We ran AM05 on Ta3Mo5 (space group P-4m2, tetragonal) and found that its density of electronic states g(E) within roughly 0.2 eV on either side of the Fermi level is 0.535 states/eV per atom. When YScPdZn (space group Amm2, orthorhombic) is calculated with r²SCAN, the density of electronic states g(E) within roughly 0.2 eV on either side of the Fermi level is 0.828 states/eV per atom, the average electron speed at the Fermi level is 3.185 10⁵ m/s, the direction-averaged Drude plasma frequency is 3.682 eV and the mean ρ_0 × λ over crystal directions is 13.83 10⁻¹⁶ Ω m². We ran HISS+SOC on TaW2 (space group Cmmm, orthorhombic) and found that its density of electronic states g(E) within roughly 0.2 eV on either side of the Fermi level is 0.384 states/eV per atom. We ran HSE06 on Ta3Rh5 (space group Cmmm, orthorhombic) (under biaxial strain of -1.6% in the (001) plane) and found that its density of electronic states g(E) within roughly 0.2 eV on either side of the Fermi level is 0.473 states/eV per atom, its energy relative to the unstrained structure is 7.628 meV/atom and its ⟨σ_∥⟩ (tension positive) is -5.185 GPa. We ran PBEsol on YScPd2 (space group Fm-3m, cubic) (lattice fixed to that of YScCu2) and found that its density of electronic states g(E) within roughly 0.2 eV on either side of the Fermi level is 0.658 states/eV per atom, its average electron speed at the Fermi level is 6.044 10⁵ m/s, its direction-averaged Drude plasma frequency is 6.558 eV and its mean ρ_0 × λ over crystal directions is 8.029 10⁻¹⁶ Ω m². When AlB2-type VB2 (space group P6/mmm) is calculated with PBEsol, the density of electronic states g(E) within roughly 0.2 eV on either side of the Fermi level is 0.396 states/eV per atom and the average electron speed at the Fermi level is 5.005 10⁵ m/s. We ran LDA on VNb5N3 (space group Cm, monoclinic) and found that its density of electronic states g(E) within roughly 0.2 eV on either side of the Fermi level is 0.455 states/eV per atom. We ran LDA on Sb3GaS4Te2 (space group Cm, monoclinic) (lattice fixed to that of In3GaS4Te2) and found that its density of electronic states g(E) within roughly 0.2 eV on either side of the Fermi level is 0.179 states/eV per atom. We ran HSE06 on HfAlSe (space group P4/nmm, tetragonal) and found that its density of electronic states g(E) within roughly 0.2 eV on either side of the Fermi level is 0.248 states/eV per atom. We ran LDA on SnCd4Se2Te3 (space group R3m, rhombohedral) and found that its density of electronic states g(E) within roughly 0.2 eV on either side of the Fermi level is 0.139 states/eV per atom. When SrPd2Au4 (space group I4/mmm, tetragonal) is calculated with WC, the density of electronic states g(E) within roughly 0.2 eV on either side of the Fermi level is 0.379 states/eV per atom. When Ni2Ge (dinickel germanide) (space group P63/mmc, hexagonal) (under biaxial strain of -0.5% in the (11-20) plane) is calculated with PBEsol, the density of electronic states g(E) within roughly 0.2 eV on either side of the Fermi level is 0.601 states/eV per atom, the energy relative to the unstrained structure is 0.442 meV/atom and the ⟨σ_∥⟩ (tension positive) is -1.331 GPa. When ZrIrZnIn (space group F-43m, cubic) is calculated with SCAN, the density of electronic states g(E) within roughly 0.2 eV on either side of the Fermi level is 0.142 states/eV per atom. When NbWS2Te2 (space group P-6m2, hexagonal) is calculated with PBEsol, the density of electronic states g(E) within roughly 0.2 eV on either side of the Fermi level is 0.809 states/eV per atom. When SrCa2LaNi (space group P4/mmm, tetragonal) (under biaxial strain of -2.25% in the (100) plane) is calculated with PBEsol+SOC, the density of electronic states g(E) within roughly 0.2 eV on either side of the Fermi level is 0.812 states/eV per atom. We ran LDA on TaAuCo (space group P63/mmc) (remark: doubtful) and found that its density of electronic states g(E) within roughly 0.2 eV on either side of the Fermi level is 0.761 states/eV per atom. We ran vdW-DF3-opt2 on ZrTaSn (space group P4/nmm) and found that its density of electronic states g(E) within roughly 0.2 eV on either side of the Fermi level is 0.517 states/eV per atom. When WOF3 (space group Cmcm, orthorhombic) (under biaxial strain of +2.4% in the (100) plane) is calculated with LDA, the density of electronic states g(E) within roughly 0.2 eV on either side of the Fermi level is 0.869 states/eV per atom. We ran LDA on hexagonal MnCoGe (under biaxial strain of +2.4% in the (10-10) plane) and found that its density of electronic states g(E) within roughly 0.2 eV on either side of the Fermi level is 0.890 states/eV per atom, its spin polarization near the Fermi level is -32.71 % and its maximum local spin moment is 2.903 μ_B. When MnCoGe (hexagonal Ni2In-type, P63/mmc) is measured, the ordered moment is 2.4 μB (for Mn, NMR). We ran mBEEF on Sr2ScAg3 (space group P4/mmm, tetragonal) and found that its density of electronic states g(E) within roughly 0.2 eV on either side of the Fermi level is 0.776 states/eV per atom. We ran r²SCAN on TaRhPt (space group Imm2) and found that its density of electronic states g(E) within roughly 0.2 eV on either side of the Fermi level is 0.605 states/eV per atom, its average electron speed at the Fermi level is 4.862 10⁵ m/s, its direction-averaged Drude plasma frequency is 5.347 eV and its mean ρ_0 × λ over crystal directions is 9.717 10⁻¹⁶ Ω m². When VSTe (space group R-3m, rhombohedral) is calculated with PBEsol+SOC, the density of electronic states g(E) within roughly 0.2 eV on either side of the Fermi level is 0.840 states/eV per atom, the maximum local spin moment is 1.069 μ_B and the largest orbital moment magnitude on any atom is 0.003 μ_B. When TiMoNi (space group I4mm, tetragonal) is calculated with vdW-DF3-opt2, the density of electronic states g(E) within roughly 0.2 eV on either side of the Fermi level is 0.955 states/eV per atom and the average electron speed at the Fermi level is 2.720 10⁵ m/s. When Mg3Zr2 (space group R-3m) (+1% biaxial strain in the (0001) plane) is calculated with LDA (VWN), the density of electronic states g(E) within roughly 0.2 eV on either side of the Fermi level is 0.767 states/eV per atom. We ran PBEsol on Y6AlGaN2 (space group Fm-3m, cubic) (shear strain of +2.25% between the [110] and [001] directions) and found that its density of electronic states g(E) within roughly 0.2 eV on either side of the Fermi level is 0.380 states/eV per atom, its energy relative to the unstrained structure is 2.147 meV/atom and its shear stress is 1.465 GPa. When NiAgGaAl (space group F-43m, cubic) (lattice fixed to that of NiCuGaAl) is calculated with r²SCAN, the density of electronic states g(E) within roughly 0.2 eV on either side of the Fermi level is 0.206 states/eV per atom, the average electron speed at the Fermi level is 11.66 10⁵ m/s, the maximum local spin moment is 0.000 μ_B, the direction-averaged Drude plasma frequency is 7.771 eV and the mean ρ_0 × λ over crystal directions is 9.528 10⁻¹⁶ Ω m². We ran PBEsol on HfZr4Ag (space group P4/mmm, tetragonal) and found that its density of electronic states g(E) within roughly 0.2 eV on either side of the Fermi level is 1.066 states/eV per atom, its G_VRH is 37.92 GPa, its VRH Young's modulus is 101.5 GPa, its second-order elastic constant C11 is 158.9 GPa, its second-order elastic constant C12 is 52.83 GPa and its second-order elastic constant C13 is 95.63 GPa. We ran HSE06 on β-tin (space group I41/amd, tetragonal) (uniaxially strained by +1% along [001], zero transverse strain) and found that its density of electronic states g(E) within roughly 0.2 eV on either side of the Fermi level is 0.417 states/eV per atom, its average electron speed at the Fermi level is 14.25 10⁵ m/s, its energy relative to the unstrained structure is 0.764 meV/atom and its uniaxial tensile stress (negative in compression) is 0.965 GPa. When Ir2CuAl4 (space group R-3m, rhombohedral) is calculated with HSE06, the density of electronic states g(E) within roughly 0.2 eV on either side of the Fermi level is 0.175 states/eV per atom. When TiF (titanium monofluoride) (space group R-3m, rhombohedral) (under 1.5 GPa) is calculated with r2SCAN+D3(BJ), the density of electronic states g(E) within roughly 0.2 eV on either side of the Fermi level is 0.319 states/eV per atom and the average electron speed at the Fermi level is 1.618 10⁵ m/s. When Mg7Sb (space group P-6m2, hexagonal) is calculated with LDA, the density of electronic states g(E) within roughly 0.2 eV on either side of the Fermi level is 0.346 states/eV per atom. We ran HSE06 on PbGeSi3 (space group R3m, rhombohedral) and found that its density of electronic states g(E) within roughly 0.2 eV on either side of the Fermi level is 0.089 states/eV per atom.